First-principles data

Within AM05+U, Nd2PdO4 in I4/mmm, No. 139 is found to have a calculated electronic band gap of 0.00 eV.
Cd3S2Se in P3m1 was studied in PBE0@PBE, where its calculated electronic band gap equals 2.22 eV.
Within HSE06, Mo3CrN4 in C2/m, No. 12 (+1% strain applied along the [0001] axis) is found to have a calculated electronic band gap of 0.00 eV.
Within HSE06@PBE, SnGeSi2O8 in C2/m, No. 12 is found to have a calculated electronic band gap of 4.51 eV.
Within PBE, NaCsGeF6 in F-43m, No. 216 (lattice parameters set to NaTlGeF6 values) is found to have a calculated electronic band gap of 5.74 eV.
Within PBEsol, 1T-TiSe2 in P-3m1 (+0.8% biaxial strain in the (0001) plane) is found to have a calculated electronic band gap of 0.00 eV. When unstrained TiSe2 (P-3m1) is measured, the band gap is 0.07 eV.
scandium tantalate in P2/c, No. 13 (lattice parameters set to YTaO4 values) was studied in PBE, where its calculated electronic band gap equals 3.52 eV.
Within PBEsol, Cd3Ga2O6 in R3m, No. 160 is found to have a calculated electronic band gap of 0.00 eV.